Computed values

## Fe-Co-Ni compound FeCo2Ni2 (C2/m), (100) face, film thickness 10.6 Å
DFT (PBE) results
vacuum work function: 4.24 eV

## ordered Sc0.6Ga0.4N (C2/m), (100) face, film thickness 13.5 Å
DFT (PBEsol) results
IP: 4.35 eV

## strontium silicide SrSi2, (11-20) thin film, approximately 10 Å thick
DFT (PBE) results
vacuum work function: 3.48 eV

## Sn2NBr (Pmn2_1), atomically thin sheet, 2-layer
PBE0@PBE results
IP: 5.82 eV

## wurtzite Si0.5Ge0.5 (P6_3mc), (11-20) face, H-capped slab of thickness 3.9 Å
HSE06@PBE results
calculated lowest direct bandgap: 4.025 eV

## SnTe (R3m)
DFT (PBEsol) results
V/N: 31.1 Å^3/atom
experiment: SnTe (Fm-3m): volume = 31.11 Å³/atom (diffraction)

## GaAlO3 (R3c)
DFT (PBE) results
E_form: -2.41 eV/atom

## strontium titanium nickel antimonide SrTiNi2Sb2 (R3m), neutral Ni on the Sb site (4-fold site), supercell size: 24 atoms
DFT (PBEsol) results
mean outward NN displacement Δr around the defect: -0.152 Å
maximum host-atom displacement Δr_max: 0.173 Å

## platinum palladium silicide PtPdSi (F-43m), Al substituting for Si, on 1 of 8 sublattice sites
DFT (PBE) results
ΔE_sub: -0.37 eV

## InGaSe2 (R3m), sheet, 1 layer
DFT-LDA results
hole eff. mass (directional harmonic avg.): 3.441 m₀

## P2SeS2 (Cm)
PBE+D3(BJ) results
E_form: -0.09 eV/atom

## AuCd-type MoIr, (110) face, film thickness 4.7 Å
DFT (PBE) results
vacuum work function: 4.44 eV

## zinc-blende BAs, (110) face, film thickness 11.8 Å
PET-OMAD-S (machine-learned potential) results
surface energy σ: 1.62 J/m2

## nickel cobalt sulfide NiCo2S4 (I4_1/amd)
DFT (PBEsol) results
electronic density of states near the Fermi level (within about 0.4 eV): 0.515 states/eV per atom

## GaAlNP (P3m1), (11-20) surface, 6.9 Å film
DFT-LDA results
mean nearest-neighbor separation: 1.999 Å
geometric slab thickness excluding atomic radii: 6.353 Å
minimum distance between any two atoms: 1.771 Å

## alpha-Fe, (110) face, film thickness 17.7 Å
DFT (PBEsol) results
net magnetic moment μ: 2.21 Bohr magnetons per atom

## ordered In0.2Ga0.8Sb (Cm)
r2SCAN meta-GGA results
calculated E_LUMO − E_HOMO: 0.082 eV

## ordered Sc0.5Ga0.25Al0.25N (P4/mmm), (110) face, film thickness 6.5 Å
DFT (PBEsol) results
electron affinity χ: 3.55 eV

## TaNb2C3 (Immm)
DFT (PBEsol) results
lattice constant a: 3.142 Å
b: 4.446 Å
unit-cell edge length c: 9.429 Å
ρ: 10.16 g/cm³
mean nearest-neighbor separation: 2.215 Å
minimum distance between any two atoms: 2.208 Å

## vanadium chromium molybdenum nitride VCrMo2N4 (P-3m1), (11-20) face, film thickness 5.6 Å
DFT (PBE) results
remark: doubtful
surface energy σ: 2.13 J/m2

## chromium aluminum oxide CrAl3O6 (R3), neutral missing Al atom (site 1 of 3), supercell size: 40 atoms
DFT (PBE) results
net μ_spin per cell: 9 μ_B
maximum site-projected spin moment: 2.244 μ_B

## ordered In0.25Al0.75As (Amm2), neutral missing As atom (next to 4 Al), 32-atom supercell, elemental reference states
MACE-MPA-0 (machine-learned potential) results
E_form: 3.73 eV

## ordered MoSe0.5Te1.5 (Pm), atomically thin sheet, 2-layer
DFT-LDA results
calculated Eg: 0.00 eV

## Hf-Li-Ga compound HfLiGa (P-6m2), (11-20) face, film thickness 4.4 Å
DFT (PBE) results
mean nearest-neighbor separation: 2.915 Å
geometric slab thickness excluding atomic radii: 3.956 Å
minimum distance between any two atoms: 2.826 Å